{"formula": "tetragonal Ni2Sb2Y", "sg": "P4/nmm", "xc": "MACE-MPA-0 (machine-learned potential)", "V/N [Å^3/atom]": 19.6}
{"formula": "AlSiO3", "sg": "P-31m", "case": "(10-10) surface, 16.4 Å film", "xc": "rev-vdW-DF2", "remark": "doubtful: it includes the strain energy of another functional's geometry", "surface formation energy [J/m2]": 1.58}
{"formula": "rhombohedral AgCaPdZn", "sg": "R3m", "case": "Li(Pd) center, 1 out of 8", "xc": "r2SCAN+SOC", "DOS within ~0.4 eV of EF [states/eV per atom]": 0.393}
{"formula": "monoclinic potassium trivanadate", "sg": "P2_1/m", "case": "Li(K) center, 1 out of 4", "xc": "r2SCAN0", "calculated largest spacing between adjacent energy levels near the Fermi level [eV]": 4.445, "calculated ε(lowest unoccupied) − ε(highest occupied) [eV]": 4.445, "experimental value": "undoped KV3O8 (P21/m): band gap 1.91 eV (powder, diffuse reflectance)"}
{"formula": "cubic Al3Pu", "case": "Pu(Al)^{0} center, Pu-rich limit, 32-atom supercell", "xc": "GGA-PBEsol", "remark": "not the ground state", "E_form [eV]": -0.33}
{"formula": "rhombohedral Cr6LaS8", "sg": "R-3", "case": "V(Cr)^{0} center, relative to the pure elements, supercell of 30 atoms", "xc": "GGA-PBEsol", "remark": "doubtful", "E_form [eV]": 2.54}
{"formula": "tetragonal Pd3V2", "sg": "I4/mmm", "xc": "r²SCAN", "formation energy per atom [eV per atom]": -0.23}
{"formula": "trigonal Ge4Ir", "sg": "P3_121", "case": "Pt(Ir) center, 1 out of 6", "xc": "r²SCAN", "DOS within ~0.4 eV of EF [states/eV per atom]": 0.197}
{"formula": "orthorhombic Ga2La5(100) slab", "sg": "Ibam", "case": "d_slab = 7.9 Å", "xc": "HSE12s", "E_vac − EF [eV]": 3.46}
{"formula": "monoclinic GePdSe3", "sg": "C2/m", "case": "Si(Ge) center, 1 out of 6", "xc": "rVV10", "energy of substitution [eV]": -0.41}
{"formula": "monoclinic NbRu6Ta5", "sg": "C2/m", "case": "V(Ru)^{0} center (next to 2 Nb, 5 Ru and 6 Ta), simulation box of 24 atoms", "xc": "r²SCAN", "average outward relaxation of the first-neighbor shell around the defect [Å]": -0.028, "largest displacement of a host atom [Å]": 0.148}
{"formula": "Ge2SSe3", "sg": "P-1", "xc": "r2SCAN+D3(BJ)", "DOS within ~0.4 eV of EF [states/eV per atom]": 0.322}
{"formula": "RbScTl2I6", "sg": "R3", "case": "neutral Rb-on-Tl antisite (site 1 of 2), 30-atom cell", "xc": "DSH", "calculated largest spacing between adjacent energy levels near the Fermi level [eV]": 4.464, "calculated ε(lowest unoccupied) − ε(highest occupied) [eV]": 4.464}
{"formula": "zinc-blende ZnS", "case": "Ni(Zn) center, 1 out of 16", "xc": "GGA-PBEsol", "calculated largest spacing between adjacent energy levels near the Fermi level [eV]": 1.322, "calculated ε(lowest unoccupied) − ε(highest occupied) [eV]": 0.000, "experimental value": "undoped ZnS (β, F-43m): band gap 3.66 eV"}
{"formula": "cubic Al12V(001) slab", "sg": "Im-3", "case": "d_slab = 11.3 Å", "xc": "PET-OMat-S (machine-learned potential)", "surface formation energy [J/m2]": 1.15}
{"formula": "Sn3Ge5Se2Te6", "sg": "Cm", "case": "neutral Sn vacancy (site 3 of 3), 48-atom cell", "xc": "HSE", "calculated largest spacing between adjacent energy levels near the Fermi level [eV]": 0.621, "calculated ε(lowest unoccupied) − ε(highest occupied) [eV]": 0.000}
{"formula": "CoPt2Ni", "sg": "Cm", "case": "Au substituting for Ni (site 3 of 3), 1 in 12", "xc": "r²SCAN", "DOS within ~0.4 eV of EF [states/eV per atom]": 0.864, "spin polarisation near the Fermi level [%]": -60.28, "net spin magnetisation per cell [μ_B]": 44.36, "largest local magnetic moment (spin contribution) [μ_B]": 2.224}
{"formula": "cubic AuNb6Rh", "sg": "Pm-3", "case": "Nb(Rh)^{0} center, simulation box of 32 atoms", "xc": "r²SCAN", "average outward relaxation of the first-neighbor shell around the defect [Å]": 0.025, "largest displacement of a host atom [Å]": 0.027}
{"formula": "monoclinic RbS5Tl", "sg": "Cm", "xc": "HSE", "unit-cell edge length a [Å]": 11.02, "b-axis length [Å]": 8.989, "c lattice constant [Å]": 4.690}
{"formula": "hexagonal C2MnY(11-20) slab", "sg": "P6_3/mmc", "case": "d_slab = 5.0 Å", "xc": "GGA-PBEsol", "remark": "doubtful: the cells may differ in a second way, such as a distortion that only some of them made, so their differences needn't come from the stated change", "E_vac − EF [eV]": 2.59}
{"formula": "trigonal ordered PtSe1.8Te0.2", "sg": "P3m1", "case": "Te(i)^{0} center, simulation box of 45 atoms", "xc": "r2SCAN+D3(BJ)", "largest displacement of a host atom [Å]": 0.895}
{"formula": "tetragonal AlCaPt(100) slab", "sg": "P4/nmm", "case": "d_slab = 6.3 Å", "xc": "r²SCAN", "E_vac − EF [eV]": 3.38}
{"formula": "rhombohedral Ni7Ti6(10-11) slab", "sg": "R-3m", "case": "d_slab = 8.1 Å", "xc": "r2SCAN+rVV10", "E_vac − EF [eV]": 4.08}
{"formula": "orthorhombic V15W", "sg": "Cmmm", "case": "v(V)^{0} center (site 4 of 7), W-rich limit, 32-atom supercell", "xc": "GGA-PBEsol", "E_form [eV]": 2.87}